Simulation summary

According to PET-MAD-S 1.6 (machine-learned potential), cubic zirconium(IV) carbide has an average volume per atom of 13 Å^3/atom. Measurements on it find a volume of 12.98 Å³/atom (298 K, diffraction). According to r2SCAN meta-GGA, KBa4Sb3O in I4/mcm has an average volume per atom of 37 Å^3/atom. According to PBE+D3(BJ), BiSbS3 in C2/m has an average volume per atom of 24 Å^3/atom. At the HSE06@PBE level, AgLiSb2F12 in R-3m shows a theoretical band gap of 3.8 eV. At the DFT (PBE) level, ZrTi6Co3Pt18 intermetallic in P-3m1 shows an E_form of -0.8 eV atom⁻¹. At the PET-OMat-S (machine-learned potential) level, the niobium hafnium oxide NbHfO4 in Cmmm shows a Hill-averaged shear modulus GH of 81.78 GPa, an E_Hill of 216.9 GPa, a Hill-averaged Poisson ratio of 0.326, a polycrystalline P-wave velocity of 6.546 km/s, a vt (polycrystal) of 3.327 km/s and a ΘD (elastic) of 477.5 K. At the DFT (PBEsol) level, MnCoNi6 intermetallic in P4/mmm (-0.8% isotropic strain within the (001) plane) shows a magnetic moment of 1.1 Bohr magnetons per atom. According to DFT (PBEsol), D019 Ti3Sn in P6_3/mmc (under 3 GPa pressure) has an average volume per atom of 17 Å^3/atom. According to PET-OMat-S (machine-learned potential), Mn2CoPdNi12 in I4/mmm has a Hill-averaged shear modulus GH of 86.00 GPa, an E_Hill of 222.9 GPa, a C11 of 324.2 GPa, a C12 of 77.35 GPa, a C13 of 147.6 GPa and a C33 of 244.9 GPa. At the MACE-MPA-0 (machine-learned potential) level, Mo3Fe3Sn2 intermetallic in Amm2 (remark: without LO-TO splitting) shows a highest optical phonon frequency at Γ of 187 cm⁻¹. At the DFT (PBEsol) level, ideal β-cristobalite germanium(IV) oxide shows an average volume per atom of 21 Å^3/atom. Experimentally, GeO2 (P42/mnm) has a volume of 9.23 Å³/atom (diffraction). According to DFT (PBEsol), ScAuSi in P-6m2 (-0.5% biaxial strain in the (0001) plane) (remark: doubtful: the average over energy may be far from the value at the Fermi level itself, and can even change the other way) has a N(E) within ~0.2 eV of EF of 0.377 states/eV per atom. At the PBE+D3(BJ) level, the gold scandium fluoride AuScF4 in Cmmm shows an a-axis lattice constant of 7.711 Å, a unit cell dimension b of 8.144 Å, a c of 3.193 Å, a mass density of 5.266 g/cm³ and an avg. NN distance rNN of 2.089 Å. At the LDA (VWN) level, the sodium indium bromide NaInBr4 in P3m1 (remark: doubtful: the gap is so narrow that the bands may be crossed or inverted) shows a theoretical direct gap Eg,dir of 0.063 eV. At the r2SCAN meta-GGA level, actinium dihydride (AcH2) in Fm-3m (-2.25% [111] uniaxial strain) shows an a-axis lattice constant of 5.891 Å, a mass density of 7.447 g/cm³, an avg. NN distance rNN of 2.533 Å, a shortest Ac nearest-neighbour distance of 2.533 Å, a largest Ac–ligand distance in the first coordination shell of 2.557 Å and an average strain perpendicular to the loading direction of 0.388 %. When unstrained AcH2 (Fm-3m) is measured, the density is 8.35 g/cm³ (298 K). When unstrained AcH2 (fcc, Fm-3m) is measured, a = 5.67 Å. At the DFT-LDA level, the lead zinc sulfide PbZnS2 in R-3m shows an average volume per atom of 20 Å^3/atom.